Formula	Symmetry	Case	Method	Remark	Mean atomic volume [Å³ per atom]	measured
SnTi2S6	C2/m	-	DFT-LDA	-	19.5	-
Ga2B2As2PSb	P2	-	r2SCAN+SOC	-	18.6	-
Fr2Rb3KH6	Cm	-	PET-MAD-S 1.6 (machine-learned potential)	-	28.8	-
PtPdSi	P4/nmm	-	r2SCAN+rVV10	-	14.4	-
Mn3PtN antiperovskite	-	-	BEEF-vdW	not the ground state	12.5	volume 12.53 Å³/atom (diffraction)
TiHfMoSi6	P2	-	GGA-PBEsol	-	14.2	-
In5Ga2As3P4	R3m	-	GGA-PBEsol	-	25.0	-
Ba2RuInO6	Fm-3m	+1% equibiaxial strain in (111)	SevenNet-0 (machine-learned potential)	not the ground state	14.6	unstrained Ba2RuInO6 (P-3m1): volume 14.34 Å³/atom (diffraction)
FePt (iron platinum)	P4/nmm	-	GGA-PBEsol	-	13.4	FePt (P4/mmm): volume 13.80 Å³/atom (diffraction)
MnNi5	P2/m	-	r2SCAN meta-GGA	-	11.0	-
Mg3Te2Se	Immm	-	HSE06 hybrid DFT	-	24.2	-
AgZnCl3	Cmc21	-	HSE06+D3(BJ)	-	23.7	-
Zn3Si2GeP6	C2	-	vdW-DF3-opt2	-	19.3	-
CdZnS2	P3m1	+2% equibiaxial strain in (0001)	Stillinger-Weber (force field)	-	22.7	-
La2Lu2PSbBi2	P2/m	-	PET-OMAD-S (machine-learned potential)	-	30.1	-
Hf2TaNbGe2	P-4m2	-	optB86b-vdW	-	18.3	-
cubic perovskite strontium metasilicate	-	-1.5% [110] uniaxial strain	MACE-MPA-0+D3(BJ) (machine-learned potential)	-	9.8	unstrained SrSiO3 (C2/c): volume 14.92 Å³/atom (293 K, diffraction)
LaScNi2Ga2	P-3m1	-	SCAN	-	18.1	-
ZrAl2 (zirconium dialuminide)	P6/mmm	-	HSE06 hybrid DFT	-	17.9	-
V2CSn MAX phase	-	-	PET-OMat-S (machine-learned potential)	-	13.6	-
CsZn4BiAs2	P4/mmm	-	mBEEF	-	25.4	-
Li3NbO4 (lithium orthoniobate)	I4/mmm	pressurized to 9 GPa	HSE06 hybrid DFT	-	8.3	Li3NbO4 (C2/m) at ambient pressure: volume 9.39 Å³/atom (20 K, diffraction)
Ta3AsP2	P-6m2	-	PET-OMat-S (machine-learned potential)	-	16.4	-
ScCu2GaO4	P-3m1	+0.75% equibiaxial strain in (0001)	PET-OMat-S (machine-learned potential)	-	12.4	-